Crystal & Symmetry & Case & Functional & Remark & Result & experiment \\
\hline
PbSe (lead selenide) & - & 2D sheet, -1% uniaxial strain in its plane, at right angles to a shortest lattice vector & r2SCAN & without LO-TO splitting & top zone-centre optical mode 177 cm-1 & - \\
ZnSnSb$_{2}$ (zinc tin antimonide) & I$\bar{4}$2d & at 4 GPa & PBEsol & - & atomic volume 29 Å³ per atom & - \\
cubic perovskite CsSnF$_{3}$ & - & - & HSE06 & - & calculated E$_{g}$^dir 2.280 eV & - \\
LaBiFe2O6 & P4/mmm & - & MACE-MPA-0 (machine-learned potential) & - & Hill shear modulus 86.81 GPa; Young's modulus E in the Hill approximation 223.6 GPa; isotropic Poisson ratio (VRH) 0.288; polycrystalline longitudinal sound velocity 6.233 km/s; transverse elastic wave velocity in the polycrystal 3.402 km/s; Debye temperature derived from elastic moduli 489.4 K & - \\
C1 Ge2 Sn1 Zr2 & I$\bar{4}$m2 & -4.5% biaxial strain in the (001) plane & PBEsol & - & electronic density of states near the Fermi level (within about 0.2 eV) 0.591 states/eV per atom; E$_{strained}$ − E$_{unstrained}$ 17.87 meV atom⁻¹; average of the two in-plane principal stresses (tension taken as positive) -2.373 GPa & - \\
Cd1 Cs1 O6 P3 & R3 & - & PBEsol & - & static k value 8 & - \\
BiScO$_{3}$ (bismuth scandium oxide) & I4/mcm & - & PBE & - & average electron effective mass 0.31 m0 & - \\
CaCl$_{2}$ (calcium chloride) & Fm$\bar{3}$m & +3% biaxial strain in the (001) plane & PBE+D4 & - & calculated VBM–CBM gap 4.7 eV & unstrained CaCl2 (Pnnm): band gap = 10.5 eV (single crystal, XPS and quantum yield) \\
Hf1 O8 Si1 Ti2 & Pmm2 & - & revTPSS & - & hole eff. mass (directional harmonic avg.) 1.862 m0 & - \\
Cl3 K2 P3 Ta2 & Amm2 & - & PBE & - & formation energy -0.5 eV/atom & - \\
As5 Cs3 O9 & P31m & - & PBEsol & - & calculated VBM–CBM gap 3.0 eV & - \\
C1 Si1 & Amm2 & - & non-SCC DFTB (tight binding) & without LO-TO splitting & top zone-centre optical mode 907 cm-1 & C1 Si1 (3-layer polytype, F-43m): highest zone-centre phonon = 795 cm⁻¹ (Raman) \\
ordered CdS$_{0.25}$Se$_{0.25}$Te$_{0.5}$ & Pm & +1.2% biaxial strain in the (001) plane & PBEsol & - & maximum distance from Cd to its first-shell neighbors 2.835 angstrom; lattice strain Δd/d$_{0}$ of the (001) planes -1.317 % & - \\
MgO (magnesium oxide) & - & 2D sheet & PBEsol & - & VBM depth below vacuum 5.3 eV & - \\
ordered Ga$_{0.5}$Al$_{0.5}$P & P3m1 & on the lattice of GaAlAs2 & LDA & without LO-TO splitting & top zone-centre optical mode 386 cm-1 & - \\
Sc5AlN6 & C2/m & +1% biaxial strain in the (001) plane & PBE & - & E$_{strained}$ − E$_{unstrained}$ 2.983 meV atom⁻¹; average of the two in-plane principal stresses (tension taken as positive) 4.588 GPa & - \\
cubic inverse perovskite Ba$_{3}$NSb & - & - & MACE-MPA-0 (machine-learned potential) & - & lowest optical phonon frequency at Γ (imaginary shown as negative) -79.70 cm-1 & - \\
wurtzite GaN & P63mc & -1% biaxial strain in the (0001) plane & PET-OMat-S (machine-learned potential) & - & E$_{strained}$ − E$_{unstrained}$ 3.085 meV atom⁻¹; average of the two in-plane principal stresses (tension taken as positive) -4.226 GPa & - \\
TlAu$_{3}$S$_{2}$ (thallium gold sulfide) & C2/m & - & HSE06@PBE & - & calculated E$_{g}$^dir 1.391 eV & - \\
1T-HfSe$_{2}$ & P$\bar{3}$m1 & - & LDA & doubtful: the gap is so narrow that the bands may be crossed or inverted & calculated E$_{g}$^dir 1.168 eV & smallest direct gap = 2.02 eV (1T, reflectivity) \\
ordered WSe$_{0.5}$Te$_{1.5}$ & P3m1 & - & rVV10 & - & calculated VBM–CBM gap 0.7 eV & - \\
CdSnGe2O7 & C2 & -2.4% biaxial strain in the (001) plane, other dimensions held & PBEsol & - & hole eff. mass (directional harmonic avg.) 2.341 m0; E$_{strained}$ − E$_{unstrained}$ 14.10 meV atom⁻¹; average of the two in-plane principal stresses (tension taken as positive) -7.140 GPa & - \\
Nd$_{2}$CuO$_{4}$ (neodymium copper oxide) & I4/mmm & - & PBEsol & - & lattice parameter a 3.895 angstrom; lattice parameter c 11.76 angstrom; mass per unit volume 7.745 g cm⁻³; average nearest-neighbor distance ⟨d$_{NN}$⟩ 2.148 angstrom & a = 3.94 Å, density = 7.3 g/cm³ (tetragonal) \\
ordered In$_{0.4}$Ga$_{0.6}$As & R3m & - & LDA & - & formation energy -0.3 eV/atom & - \\
ordered Hf$_{0.5}$Ti$_{0.5}$N & C2/m & - & PBEsol & - & atomic volume 10 Å³ per atom & - \\
M'-type YTaO$_{4}$ & - & -1.5% biaxial strain in the (001) plane & MACE-MPA-0 (machine-learned potential) & - & atomic volume 12 Å³ per atom & unstrained YTaO4 (P2/c): volume = 12.22 Å³/atom (diffraction) \\
Ta$_{7}$Cr$_{3}$B$_{8}$ (tantalum chromium boride) & P6/mmm & - & PBE & - & largest single-site spin moment (m$_{max}$) 0.000 Bohr magnetons & - \\
ordered AlP$_{0.6}$As$_{0.4}$ & I$\bar{4}$m2 & - & HSE06 & - & calculated E$_{g}$^dir 2.346 eV & - \\
ordered Ga$_{0.5}$In$_{0.5}$P & P3m1 & - & r2SCAN & without LO-TO splitting & top zone-centre optical mode 371 cm-1 & Ga0.5In0.5P (alloy, F-43m): highest zone-centre phonon = 372 cm⁻¹ (infrared transmission) \\
Pd$_{2}$InSb (palladium indium antimonide) & Pmn2$_{1}$ & - & r2SCAN & - & atomic volume 20 Å³ per atom & - \\
NiW intermetallic & P4/mmm & - & PBEsol & - & elastic constant C$_{13}$ 223.2 GPa; elastic constant C$_{33}$ 370.0 GPa; elastic constant C$_{44}$ 169.8 GPa & - \\
berlinite AlPO$_{4}$ & - & +3.6% shear strain between [1-100] and [11-20] & optB88-vdW & doubtful & hole eff. mass (directional harmonic avg.) 4.108 m0 & - \\